compound & space group & case & method & remark & polycrystalline transverse sound velocity [km s⁻¹] & ΘD (elastic) [K] & experimental value \\
\hline
Ga1 Mn6 Sn5 Zr1 & P-6m2 & - & DFT (PBEsol) & - & 3.173 & 413.6 & - \\
Au1 Ni3 & P6_3/mmc & with the lattice vectors of Ni3In & DFT (r2SCAN) & - & 1.927 & 277.5 & - \\
Bi1 Gd4 N4 Sb1 & P4/mmm & - & DFT (PBEsol) & - & 1.497 & 182.3 & - \\
Al3 As2 Ga3 P4 & P3m1 & - & PBEsol+SOC & - & 3.538 & 423.8 & - \\
NaCaIrH6 & P4/nmm & - & DFT (PBEsol) & - & 2.416 & 364.9 & - \\
Fe5 Ga1 Mn2 & I4/mmm & - & DFT (PBEsol) & - & 2.955 & 444.6 & - \\
As1 Se1 U1 & P4/nmm & - & DFT (r2SCAN) & - & 2.300 & 266.5 & - \\
F4 Mn1 Zn1 & Pnc2 & - & DFT (PBEsol) & not the ground state & 2.446 & 357.9 & - \\
Co5 Ti3 & P4/mmm & - & DFT (r2SCAN) & - & 3.625 & 513.1 & - \\
Ag2 Ge1 Mg1 Se4 & P1 & - & PET-MAD-S 1.6 (machine-learned potential) & - & 1.626 & 184.4 & - \\
Co1 Ni1 P2 Sr1 & F222 & F222 ordering & MACE-MPA-0 (machine-learned potential) & - & 2.453 & 317.6 & - \\
Cu5 Ni4 & I4/mmm & - & DFT (PBEsol) & - & 2.818 & 425.1 & - \\
CdAl2O4 & Imma & - & HSE03 & - & 4.198 & 636.8 & - \\
CdSiAs2 & Amm2 & - & PET-OMat-S (machine-learned potential) & - & 1.786 & 202.9 & - \\
Fe6 Mn3 Ni2 Pd1 & P4/mmm & - & DFT (PBEsol) & doubtful & 3.615 & 537.9 & - \\
CaPb2Te3 & Immm & on the lattice of CaSn2Te3 & DFT (PBEsol) & - & 1.897 & 199.5 & - \\
VCoGe & P63mc & - & DFT (r2SCAN) & - & 3.243 & 458.8 & - \\
CaYFe2O5 & P4/mmm & - & hybrid DFT (HSE06) & - & 3.566 & 517.1 & - \\
Ba1 O3 Sr2 & C2/m & - & DFT (PBEsol) & - & 2.991 & 377.3 & - \\
Pt1 Si1 Ta1 & Cmcm & - & DFT (PBEsol) & - & 2.530 & 341.8 & Pt1 Si1 Ta1 (Pnma): Debye temperature 318 K (polycrystal, calorimetric, low-temperature specific heat) \\
Ag1 Au1 Br2 Cu1 I2 & Aem2 & - & PET-OMat-S (machine-learned potential) & - & 0.887 & 93.33 & - \\
BaCaZnSe3 & P1 & P1 order with 67% unlike pairs & MACE-MPA-0 (machine-learned potential) & - & 1.744 & 187.5 & - \\
Co1 Ni1 Pd1 V1 & Pmmm & - & DFT-LDA & - & 3.614 & 532.4 & - \\
Ga1 Rh1 Zr1 & P6_3/mmc & - & DFT (PBEsol) & - & 2.571 & 340.8 & - \\